Calculated properties

At the DFT-r2SCAN level, HfAl$_{2}$Ge in I4/mmm, No. 139 shows an electric field gradient V$_{zz}$ at Hf of -12.2 ×10²¹ V/m², an EFG asymmetry (Hf) of 0.00, a Hf NQCC (absolute value) of 991 MHz, a Hf NQR frequency ν$_{NQR}$ (highest line) of 212 MHz, an electric field gradient V$_{zz}$ at Al of 0.42 ×10²¹ V/m² and an EFG asymmetry (Al) of 0.00. At the DFT-r2SCAN level, RhIn$_{8}$Bi$_{2}$ in Cm, No. 8 shows an electric field gradient V$_{zz}$ at Rh of 1.85 ×10²¹ V/m² and an EFG asymmetry (Rh) of 0.50. At the DFT-r2SCAN level, Bi$_{14}$WO$_{24}$ in P1, No. 1 shows an electric field gradient V$_{zz}$ at W of 6.75 ×10²¹ V/m² and an EFG asymmetry (W) of 0.54. According to DFT-r2SCAN, Ti4TaIn3 in I4/mmm has an electric field gradient V$_{zz}$ at Ti of -3.12 ×10²¹ V/m², an EFG asymmetry (Ti) of 0.34, a Ti NQCC (absolute value) of 18.6 MHz, a Ti NQR frequency ν$_{NQR}$ (highest line) of 3.94 MHz, an electric field gradient V$_{zz}$ at Ta of 5.46 ×10²¹ V/m² and an EFG asymmetry (Ta) of 0.00. At the r2SCAN+U level, Rb$_{2}$FeNpO$_{6}$ in Fm-3m, No. 225 shows an electric field gradient V$_{zz}$ at O of 6.54 ×10²¹ V/m², an EFG asymmetry (O) of 0.00, an O NQCC (absolute value) of 4.05 MHz and an O NQR frequency ν$_{NQR}$ (highest line) of 1.21 MHz. At the DFT-r2SCAN level, Cs₂EuP₄O₁₂ in #82 shows an electric field gradient V$_{zz}$ at Cs of -8.26 ×10²¹ V/m², an EFG asymmetry (Cs) of 0.21, a Cs NQCC (absolute value) of 0.685 MHz, a Cs NQR frequency ν$_{NQR}$ (highest line) of 0.146 MHz, an electric field gradient V$_{zz}$ at Eu of -5.57 ×10²¹ V/m² and an EFG asymmetry (Eu) of 0.00. At the r2SCAN+rVV10 level, KGeI$_{2}$Cl in P2$_{1}$/m, No. 11 shows an electric field gradient V$_{zz}$ at K of -0.60 ×10²¹ V/m², an EFG asymmetry (K) of 0.19, a K NQCC (absolute value) of 0.882 MHz, a K NQR frequency ν$_{NQR}$ (highest line) of 0.444 MHz, an electric field gradient V$_{zz}$ at Ge of -7.18 ×10²¹ V/m² and an EFG asymmetry (Ge) of 0.04. At the DFT-r2SCAN level, CaCuBN in P4/nmm, No. 129 shows an electric field gradient V$_{zz}$ at Ca of 0.94 ×10²¹ V/m², an EFG asymmetry (Ca) of 0.00, a Ca NQCC (absolute value) of 0.930 MHz, a Ca NQR frequency ν$_{NQR}$ (highest line) of 0.199 MHz, an electric field gradient V$_{zz}$ at Cu of -0.97 ×10²¹ V/m² and an EFG asymmetry (Cu) of 0.00. According to DFT-r2SCAN, Sc$_{2}$Pt$_{3}$CuSi$_{4}$ in P-4m2, No. 115 has an electric field gradient V$_{zz}$ at Sc of 2.14 ×10²¹ V/m², an EFG asymmetry (Sc) of 0.10, a Sc NQCC (absolute value) of 11.4 MHz, a Sc NQR frequency ν$_{NQR}$ (highest line) of 2.44 MHz, an electric field gradient V$_{zz}$ at Cu of 0.76 ×10²¹ V/m² and an EFG asymmetry (Cu) of 0.00. At the DFT-r2SCAN level, Y$_{2}$Cu$_{3}$ZnGa$_{4}$ in P-4m2, No. 115 shows an electric field gradient V$_{zz}$ at Y of 3.92 ×10²¹ V/m², an EFG asymmetry (Y) of 0.18, an electric field gradient V$_{zz}$ at Zn of -1.53 ×10²¹ V/m², an EFG asymmetry (Zn) of 0.00, a Zn NQCC (absolute value) of 4.51 MHz and a Zn NQR frequency ν$_{NQR}$ (highest line) of 1.35 MHz. According to r2SCAN+rVV10, InGaGeF6 in P3m1 has an electric field gradient V$_{zz}$ at In of -9.24 ×10²¹ V/m², an EFG asymmetry (In) of 0.00, an In NQCC (absolute value) of 173 MHz, an In NQR frequency ν$_{NQR}$ (highest line) of 28.8 MHz, an electric field gradient V$_{zz}$ at Ga of 3.21 ×10²¹ V/m² and an EFG asymmetry (Ga) of 0.00. According to DFT-r2SCAN, AgZn3Ga in Cmcm has an electric field gradient V$_{zz}$ at Ag of 1.09 ×10²¹ V/m², an EFG asymmetry (Ag) of 0.01, an electric field gradient V$_{zz}$ at Ga of 6.37 ×10²¹ V/m², an EFG asymmetry (Ga) of 0.18, a Ga NQCC (absolute value) of 26.4 MHz and a Ga NQR frequency ν$_{NQR}$ (highest line) of 13.2 MHz. At the r2SCAN+rVV10 level, Sb$_{3}$NS$_{3}$ in P6$_{3}$/m, No. 176 shows an electric field gradient V$_{zz}$ at Sb of -30.0 ×10²¹ V/m², an EFG asymmetry (Sb) of 0.16, a Sb NQCC (absolute value) of 394 MHz, a Sb NQR frequency ν$_{NQR}$ (highest line) of 118 MHz, an electric field gradient V$_{zz}$ at N of -5.35 ×10²¹ V/m² and an EFG asymmetry (N) of 0.00. According to DFT-r2SCAN, ErIrGa in Pnma, No. 62 has an electric field gradient V$_{zz}$ at Ga of 5.73 ×10²¹ V/m², an EFG asymmetry (Ga) of 0.83, a Ga NQCC (absolute value) of 23.7 MHz and a Ga NQR frequency ν$_{NQR}$ (highest line) of 13.1 MHz. At the r2SCAN+rVV10 level, Sr$_{5}$Al$_{2}$Sb$_{6}$ in Pbam, No. 55 shows an electric field gradient V$_{zz}$ at Al of 1.72 ×10²¹ V/m², an EFG asymmetry (Al) of 0.06, an Al NQCC (absolute value) of 6.08 MHz and an Al NQR frequency ν$_{NQR}$ (highest line) of 1.82 MHz. According to DFT-r2SCAN, Cu3GaSe4 in I-42m has an electric field gradient V$_{zz}$ at Ga of -0.24 ×10²¹ V/m², an EFG asymmetry (Ga) of 0.00, a Ga NQCC (absolute value) of 0.984 MHz, a Ga NQR frequency ν$_{NQR}$ (highest line) of 0.492 MHz, an electric field gradient V$_{zz}$ at Se of 11.1 ×10²¹ V/m² and an EFG asymmetry (Se) of 0.14. According to DFT-r2SCAN, Mn$_{2}$CuSnGe in Pmma, No. 51 has an electric field gradient V$_{zz}$ at Cu of -2.11 ×10²¹ V/m², an EFG asymmetry (Cu) of 0.92, a Cu NQCC (absolute value) of 11.2 MHz, a Cu NQR frequency ν$_{NQR}$ (highest line) of 6.35 MHz, an electric field gradient V$_{zz}$ at Sn of -19.7 ×10²¹ V/m² and an EFG asymmetry (Sn) of 0.24. According to DFT-r2SCAN, Pd$_{3}$AuB in Amm2, No. 38 has an electric field gradient V$_{zz}$ at B of -0.23 ×10²¹ V/m², an EFG asymmetry (B) of 0.63, a B NQCC (absolute value) of 0.222 MHz and a B NQR frequency ν$_{NQR}$ (highest line) of 0.118 MHz. According to r2SCAN+rVV10, Na3PtSb2 in Immm has an electric field gradient V$_{zz}$ at Sb of 32.3 ×10²¹ V/m², an EFG asymmetry (Sb) of 0.35, a Sb NQCC (absolute value) of 424 MHz and a Sb NQR frequency ν$_{NQR}$ (highest line) of 124 MHz. At the DFT-r2SCAN level, YMn₆Si₆ in #191 shows an electric field gradient V$_{zz}$ at Y of -0.87 ×10²¹ V/m², an EFG asymmetry (Y) of 0.00, an electric field gradient V$_{zz}$ at Mn of -5.40 ×10²¹ V/m², an EFG asymmetry (Mn) of 0.73, a Mn NQCC (absolute value) of 43.1 MHz and a Mn NQR frequency ν$_{NQR}$ (highest line) of 11.9 MHz. At the DFT-r2SCAN level, MgRu2Sn2 in P4/mbm shows an electric field gradient V$_{zz}$ at Mg of 3.33 ×10²¹ V/m², an EFG asymmetry (Mg) of 0.00, a Mg NQCC (absolute value) of 16.0 MHz, a Mg NQR frequency ν$_{NQR}$ (highest line) of 4.81 MHz, an electric field gradient V$_{zz}$ at Ru of -2.35 ×10²¹ V/m² and an EFG asymmetry (Ru) of 0.66. At the DFT-r2SCAN level, SrZnAl3 in I4mm shows an electric field gradient V$_{zz}$ at Sr of 2.25 ×10²¹ V/m², an EFG asymmetry (Sr) of 0.00, a Sr NQCC (absolute value) of 16.6 MHz, a Sr NQR frequency ν$_{NQR}$ (highest line) of 2.77 MHz, an electric field gradient V$_{zz}$ at Zn of -2.71 ×10²¹ V/m² and an EFG asymmetry (Zn) of 0.00. According to r2SCAN+U+rVV10, V(SO$_{4}$)$_{2}$ in C2/m, No. 12 has an electric field gradient V$_{zz}$ at V of 7.89 ×10²¹ V/m², an EFG asymmetry (V) of 0.31, a V NQCC (absolute value) of 9.92 MHz, a V NQR frequency ν$_{NQR}$ (highest line) of 2.10 MHz, an electric field gradient V$_{zz}$ at S of -5.54 ×10²¹ V/m² and an EFG asymmetry (S) of 0.28. At the DFT-r2SCAN level, BaSnO$_{3}$ in R-3, No. 148 shows an electric field gradient V$_{zz}$ at O of 5.75 ×10²¹ V/m², an EFG asymmetry (O) of 0.81, an O NQCC (absolute value) of 3.56 MHz and an O NQR frequency ν$_{NQR}$ (highest line) of 0.970 MHz. In the lab, BaSnO3 (Pm-3m) shows a quadrupole coupling of 6.1 MHz (for O, for ¹⁷O, by nuclear magnetic resonance).